Computed values

When Au2Na3O4F in C2/m is calculated with DD-r²SCANH with spin-orbit coupling, the calculated bandgap energy is 4.15 eV.
When Cd3CuKS4 in R3m is calculated with HSEsol, the calculated bandgap energy is 1.12 eV.
We ran r²SCAN+rVV10 on Y2PBr2 in P-3m1 and found that its calculated bandgap energy is 0.00 eV.
When BiNa5S4 in Immm is calculated with DFT-HSE06, the calculated bandgap energy is 2.28 eV.
We ran DFT-HSE06 on SnTl4Se3S in Cc and found that its calculated bandgap energy is 1.70 eV.
When Mg2ScH6 in I4/mmm is calculated with DFT-PBE, the calculated bandgap energy is 0.00 eV.
We ran an optimally tuned hybrid with spin-orbit coupling on vacancy-ordered double perovskite PtCs2Br6 and found that its calculated bandgap energy is 3.36 eV. In experiments on PtCs2Br6 (Fm-3m), the optical gap is 1.88 eV (powder).
We ran DFT-HSE06 on NiMnS2 in P63mc and found that its calculated bandgap energy is 1.81 eV.